At the DFT-PBEsol level, Sr2CuWO6 (I4/m) shows a magnetic moment of 0.09 μB per atom.

At the DFT (LDA) level, S substituting for P in Ga4PAs3 (P-4m2) (1 in 4) shows a calculated widest gap near the Fermi level of 0.348 eV and a calculated gap between filled and empty levels of 0.000 eV. Experiment gives Ga4PAs3 (alloy, F-43m) a band gap of 1.72 eV (film, photoluminescence).

According to rVV10, a sheet of CdI2-type VBr2 (P-3m1) (1 layer) (remark: not the ground state) has a cleavage energy of 0.29 J/m².

According to MACE-MPA-0 (machine-learned potential), Ba3Ag2Sn2 (C2/m) has a lowest optical phonon at the zone centre (negative if imaginary) of 45.71 cm⁻¹.

At the DFT (r2SCAN) level, Au$_{2}$AgPd$_{4}$ (C2/c, No. 15) shows a density of 13.75 g/cm³, a mean distance to the nearest neighbour of 2.803 Å, a lattice constant a of 4.893 Å, a lattice constant b of 19.90 Å, a lattice constant c of 4.892 Å and a β of the conventional cell of 109.9 °.

At the PET-OMat-S (machine-learned potential) level, Al$_{In}$ in chalcopyrite In$_{0.5}$Ga$_{0.5}$Sb (substitution level 1/8) shows a substitution energy of -0.02 eV.

According to DFT-PBEsol, a (001) film of MoCo2 (about 8 Å thick ({0001} on the underlying hexagonal axes), with Al for the outermost Co) has a magnetic moment of 0.14 μB per atom.

According to DFT-PBEsol, neutral V$_{Cd}$ (site 5 of 7) in SnCd$_{7}$S$_{2}$Se$_{6}$ (P1, No. 1) (32-atom supercell, elemental reference states) has a formation energy of 1.32 eV.

According to r²SCAN+rVV10, Si$_{Cr}$ in cubic Laves phase Cr$_{2}$Nb (substitution level 1/16) has a substitution energy of -2.16 eV.

According to rMS-RPBEl, the (100) surface of UCuSb2 (P4/nmm) (4.3 Å film) (remark: doubtful: it includes the strain energy of another functional's geometry) has a surface energy of 0.79 J/m².

At the PBEsol+DMFT level, neutral Sc$_{Al}$ in Al$_{2}$FeSc (P4/mmm, No. 123) (32-atom host supercell) shows a largest lasting moment of a d shell in the paramagnet of 0.325 μB and a largest instantaneous moment of a d shell of 1.662 μB.

At the SG4 level, Bi$_{Pb}$ in Hg$_{3}$PbTe$_{4}$ (P$\bar{4}$3m, No. 215) (substitution level 1/4) (remark: doubtful) shows a substitution energy of 0.34 eV.